Calculated properties

Formula  Space group  Case  Functional  Remark  Result  experiment
tetragonal HfGeS  P4/nmm  -  r²SCAN  -  mass density 9.023 g/cm³; average nearest-neighbor distance ⟨dNN⟩ 2.649 Å; cell length a 3.617 Å; lattice parameter c 7.965 Å; average distance from the Ge site to its 4 nearest neighbors 2.558 Å  density = 9.09 g/cm³ (tetragonal, X-ray density), a = 3.61, c = 7.94 Å
monoclinic NaBiO2  C2/c  -  MS-B86bl  -  computed E_gap 1.04 eV  -
tetragonal ordered RbCaAs0.5Sb0.5  P4mm  -  DD-RSH-CAM  -  computed E_gap 2.46 eV  -
orthorhombic indium vanadate  Pnc2  -  PET-MAD-S 1.6 (machine-learned potential)  -  average lattice thermal conductivity at 300 K 5.531 W m-1 K-1; average lattice thermal conductivity of the isotopically pure crystal at 300 K 5.535 W m-1 K-1  -
monoclinic Ba4PN  P2/m  -  BEEF-vdW  -  atomic volume 43.2 Å³/atom  -
Sr2NiAuN  P4/mmm  -  PET-OMat-S (machine-learned potential)  -  atomic volume 21.3 Å³/atom  -
Mg4STeSe2  Amm2  -  r²SCAN  -  average electron effective mass 0.24 m_e  -
orthorhombic Nb5Ag  Cmmm  uniaxial strain ε = -3% along [100]  MACE-MPA-0 (machine-learned potential)  without LO-TO splitting  ω_max(Γ) 207 cm-1  -
cubic MgYPdAu  F-43m  -  r²SCAN  -  C44 13.41 GPa; polycrystalline Poisson's ratio ν (Hill average) 0.416; longitudinal wave speed cL in a polycrystal 3.650 km s⁻¹; polycrystalline transverse sound velocity 1.385 km s⁻¹; Debye temperature (elastic) 173.2 K  -
Cr2MoCo  Fm-3m  -  PBEsol+SOC  doubtful  total magnetic moment per atom 0.74 μ_B/atom  -
AgCuF6  R-3  +2.4% biaxial strain in the (11-20) plane, other dimensions held  HSE  -  average nearest-neighbor distance ⟨dNN⟩ 1.904 Å; shortest F nearest-neighbour distance 1.880 Å; d_max from F to its first coordination shell 2.068 Å  -
rhombohedral ordered GaP0.4As0.4Sb0.2  R3m  +1% biaxial strain parallel to (10-10)  GGA-PBEsol  -  E_strain 1.770 meV atom⁻¹; average in-plane normal stress (+ tensile, − compressive) 1.318 GPa  -
orthorhombic FeCd2  Cmcm  -  GGA-PBEsol  -  lowest ω_opt(Γ) (< 0 if imaginary) 36.57 cm-1  -
orthorhombic Zr4PdAg  Cmmm  -  optPBE-vdW  -  atomic volume 20.9 Å³/atom  -
orthorhombic Cu2SnTe3  Imm2  -  HSE  doubtful  computed E_gap 0.28 eV  -
rhombohedral ordered Ga0.25Al0.75As0.25Sb0.75  R3m  +3% [1-100] uniaxial strain, lateral dimensions fixed  r²SCAN  -  E_strain 8.256 meV atom⁻¹; uniaxial normal stress (compression negative) 3.119 GPa  -